compound; symmetry; case; method; remark; result; experiment
SrCa₃N₂F₂; R3̄m, #166; -; HSE; -; me* 0.41 m_e; -
GaAl₂N₃; Immm, #71; (010)-plane biaxial strain: +0.75%; HSE; -; calculated minimum vertical band gap 4.112 eV; GaAl2N3 (alloy, P63mc): band gap 4.87 eV (film, optical transmittance and reflectance)
Al₂NP; R3m, #160; at 7.5 GPa; GGA-PBEsol; without LO-TO splitting; ω_max(Γ) 679 cm⁻¹; -
calcium metaniobate; C2/m, #12; -; GGA-PBEsol; -; "G_VRH 49.87 GPa; VRH Young's modulus 128.4 GPa; highest zone-center phonon frequency of the computed cell 850.5 cm⁻¹; Poisson's ratio from the Hill-averaged bulk and shear moduli 0.287; polycrystalline longitudinal sound velocity 6.193 km/s; transverse acoustic velocity vT in polycrystalline form 3.384 km/s"; -
In₃Ga₄P₇; R3m, #160; -; GGA-PBEsol; doubtful; static dielectric constant 14; -
cadmium selenogallate; P4̄2m, #111; -; SCAN+rVV10; -; volume per atom 25 A^3/atom; CdGa2Se4 (I-4): volume 25.28 Å³/atom (diffraction)
BaCu₄As₂; Cmmm, #65; (100)-plane biaxial strain: +2.4%; HSE12s+SOC; -; calculated E_gap 0.0 eV; -
zinc-blende beryllium selenide; F4̄3m, #216; at 20 GPa; r²SCAN; -; "mean high-frequency relative permittivity 5.858; directionally averaged long-wavelength refractive index 2.420; Δn (ne − no) 0.000"; BeSe (F-43m) at ambient pressure: electronic permittivity 6.1
Mg₃ZnGe₂O₈; R3̄m, #166; at the lattice parameters of Mg₃ZnSi₂O₈; r²SCAN; -; "mean nearest-neighbour distance 1.829 Å; mean Ge-site bond distance (CN = 4) 1.753 Å"; -
Sc₂TiInN; P4/mmm, #123; -; DFT-LDA; -; density of states N(E) averaged over approximately EF ± 0.4 eV 0.707 states/eV per atom; -
CuZrP₂; P4/nmm, #129; -; MACE-MPA-0 (machine-learned potential); without LO-TO splitting; ω_max(Γ) 287 cm⁻¹; -
RbTlBa2Br6; R3; -; SOGGA11-X; -; calculated E_gap 6.6 eV; -
RbScC₂S₂O₄; P1̄, #2; -; GGA-PBEsol; -; K0 26 GPa; -
AgPbP; R3m, #160; -; SOGGA; -; "G_VRH 12.76 GPa; VRH Young's modulus 34.80 GPa; C11 56.02 GPa; C12 18.06 GPa; C13 25.73 GPa"; -
RbGeSbBr₆; P312, #149; uniaxially strained by -1% along [0001]; r2SCAN+D3(BJ)-ATM; -; "mean high-frequency relative permittivity 3.825; directionally averaged long-wavelength refractive index 1.956"; -
RbAgNa₂SeS; Imm2, #44; -; r2SCAN+SOC; -; hole effective mass mh* harmonically averaged over directions 0.611 m_e; -
pyrite-type lead(IV) oxide; Pa3̄, #205; -; HISS; -; calculated E_gap 0.8 eV; PbO2 (β, P42/mnm): optical gap 1.7 eV
GeBiSe₃; R3̄, #148; -; optB88-vdW; doubtful: it includes the strain energy of another functional's geometry; formation energy from the elements -0.3 eV per atom; -
Ga3AlAs2Sb2; P3m1; -1% biaxial strain in the (11-20) plane; optPBE-vdW; -; volume per atom 27 A^3/atom; -
KRhSe₂; R3m, #160; -; r²SCAN; -; calculated E_gap 1.0 eV; -
3R-MoS2; R3m; -1% uniaxial strain along [1-100]; rVV10; -; "total energy per atom referenced to zero strain 1.196 meV atom⁻¹; σ_uniaxial (tensile > 0) -1.934 GPa"; -
Ag₂HgGeSe₂Te₂; Fmm2, #42; -; r²SCAN; without LO-TO splitting; ω_max(Γ) 241 cm⁻¹; -
TaAu₅; C2/m, #12; at 3 GPa; r²SCAN; without LO-TO splitting; ω_max(Γ) 164 cm⁻¹; -
Co₄Ga₃Ge; P4/mmm, #123; uniaxially strained by -0.5% along [110]; r²SCAN; -; mean transverse strain ε_trans 0.163 %; -